Computed values

Task: estimate the GW (G0W0@PBE) result for trigonal Hf$_{2}$TiO$_{6}$ (P$\bar{3}$m1) (at the lattice parameters of Hf$_{2}$ZrO$_{6}$).
Answer: calculated band-gap energy 3.20 eV

Q: What does PBE0 give for SrCaTi2O6 (I-42m)?
A: The calculated band-gap energy is 4.40 eV.

Task: estimate the RPBE result for C15 Laves phase BaPd$_{2}$ (Fd$\bar{3}$m).
Answer: calculated band-gap energy 0.00 eV

Task: estimate the GW (G0W0@PBE) result for trigonal InGa$_{2}$ScN$_{4}$ (P3m1).
Answer: calculated band-gap energy 1.97 eV

Task: estimate the DFT (PBE) result for rhombohedral Li$_{2}$TaVO$_{6}$ (R3).
Answer: calculated band-gap energy 2.46 eV

Q: What does DFT (PBEsol) give for a two-dimensional (2D) nanosheet of GeSb$_{2}$SeTe$_{3}$ (uniaxial strain ε$_{xx}$ = +0.5%, x ∥ shortest lattice vector) (remark: doubtful: the k-points may have missed a band edge, or a crossing of bands)?
A: The calculated band-gap energy is 0.19 eV.

Task: estimate the r2SCAN+rVV10 result for orthorhombic LaVO$_{3}$ (Pnma) (ferromagnetic).
Answer: calculated band-gap energy 0.00 eV
Experiment gives LaVO3 (Pnma) an optical gap of 1.0 eV (indirect absorption edge, approximate).

Task: estimate the DFT (PBE) result for monoclinic TaNbV$_{2}$O$_{10}$ (Pm) (shear strain of +3.38% between the [010] and [100] directions).
Answer: calculated band-gap energy 1.70 eV

Task: estimate the rev-vdW-DF2 result for monoclinic Ru$_{2}$NbVN$_{4}$ (Cm) ((001) biaxial strain, ε = -1.2%).
Answer: calculated band-gap energy 0.00 eV

Q: What does GLLB-SC give for hexagonal BaAlBO$_{3}$F$_{2}$ (P$\bar{6}$2c) ([0001] axis strained uniaxially by +0.75%)?
A: The calculated band-gap energy is 10.58 eV.
As measured, unstrained BaAlBO3F2 (P-62c) has an optical gap of 7.52 eV (UV absorption edge).

Task: estimate the HSE06 hybrid DFT result for cubic BaSnO3 (Pm-3m).
Answer: calculated band-gap energy 2.13 eV
In the lab, it shows a band gap of 3.1 eV (perovskite).

Q: What does DFT (PBE) give for orthorhombic InI (Cmcm) (pressure: 6 GPa)?
A: The calculated band-gap energy is 0.33 eV.

Q: What does HSE06@PBE give for orthorhombic WMoO$_{6}$ (Amm2) (pressure: 3 GPa)?
A: The calculated band-gap energy is 2.95 eV.

Q: What does HSE06 hybrid DFT give for In2PAs (P-4m2) (+2.4% shear strain between [110] and [001])?
A: The calculated band-gap energy is 0.87 eV.

Q: What does r2SCAN meta-GGA give for monoclinic MnPS$_{3}$ (C2/m) ([010] axis strained uniaxially by +1.5%)?
A: The calculated band-gap energy is 1.78 eV.
In the lab, unstrained MnPS3 (C2/m) shows a band gap of 3.0 eV.

Task: estimate the rSCAN result for cubic NbCo (Pm$\bar{3}$m) ([111] axis strained uniaxially by +1%).
Answer: calculated band-gap energy 0.00 eV

Q: What does r2SCAN meta-GGA give for tetragonal LaPd$_{2}$Ge$_{2}$ (I4/mmm) (shear strain of +4.5% between the [100] and [001] directions)?
A: The calculated band-gap energy is 0.00 eV.
As measured, unstrained LaPd2Ge2 (I4/mmm) has a band gap of 0 eV (a metal, no gap).

Q: What does DFT (PBEsol) give for Mg3Sb2 (P-3m1) (on the lattice of Mg3Bi2) (remark: doubtful: the gap is so narrow that the bands may be crossed or inverted)?
A: The calculated band-gap energy is 0.02 eV.
Experimentally, unstrained Mg3Sb2 (hexagonal, P-3m1) has a band gap of 0.82 eV.

Task: estimate the r2SCAN meta-GGA result for orthorhombic TiVO$_{4}$ (Imm2).
Answer: calculated band-gap energy 0.00 eV

Task: estimate the DFT (PBE) result for orthorhombic WSi$_{3}$O$_{8}$ (Pmm2).
Answer: calculated band-gap energy 0.00 eV

Q: What does HSE06@PBE give for trigonal W$_{4}$S$_{7}$Se (P3m1)?
A: The calculated band-gap energy is 1.21 eV.

Q: What does HSE06@PBE give for monoclinic Pb$_{2}$SnO$_{3}$ (P2$_{1}$/m) ([100] axis strained uniaxially by -3.6%)?
A: The calculated band-gap energy is 0.91 eV.

Q: What does DFT (PBE) give for tetragonal ScSi$_{2}$NbO$_{8}$ (I$\bar{4}$m2) (at the lattice parameters of LuSi$_{2}$NbO$_{8}$)?
A: The calculated band-gap energy is 2.65 eV.

Q: What does DFT (PBE) give for trigonal AuGaOS (P3m1)?
A: The calculated band-gap energy is 0.00 eV.

Q: What does DFT (PBEsol) give for tetragonal Na$_{5}$NiSO$_{2}$ (P4/mmm) ((100) biaxial strain, ε = -1%)?
A: The calculated band-gap energy is 0.00 eV.

Q: What does DFT-LDA give for hexagonal TiAl (P$\bar{6}$m2) ((0001) in-plane biaxial strain of -3%, no out-of-plane cell relaxation)?
A: The calculated band-gap energy is 0.00 eV.
As measured, unstrained TiAl (phase not stated) has a band gap of 0 eV (metallic, no gap).

Task: estimate the r2SCAN meta-GGA result for monoclinic TaNb$_{2}$AsO$_{10}$ (Pm).
Answer: calculated band-gap energy 0.69 eV

Q: What does HSE06@PBE give for HfZrO4 (P-4m2) (+1.6% biaxial strain in the (001) plane)?
A: The calculated band-gap energy is 5.96 eV.

Task: estimate the DFT (PBE) result for rhombohedral Cs$_{4}$CrPtF$_{12}$ (R$\bar{3}$m).
Answer: calculated band-gap energy 0.00 eV

Q: What does r2SCAN0 give for LiCa2LaTi4O12 (I4/mmm) (on the lattice of LiSr2LaTi4O12)?
A: The calculated band-gap energy is 4.56 eV.

Task: estimate the HSE06@PBE result for orthorhombic LaBiAl$_{2}$O$_{6}$ (Imm2).
Answer: calculated band-gap energy 4.40 eV

Task: estimate the HSE06@PBE result for monoclinic MgCdSn$_{2}$O$_{4}$ (Pm) (pressure: 12 GPa).
Answer: calculated band-gap energy 0.87 eV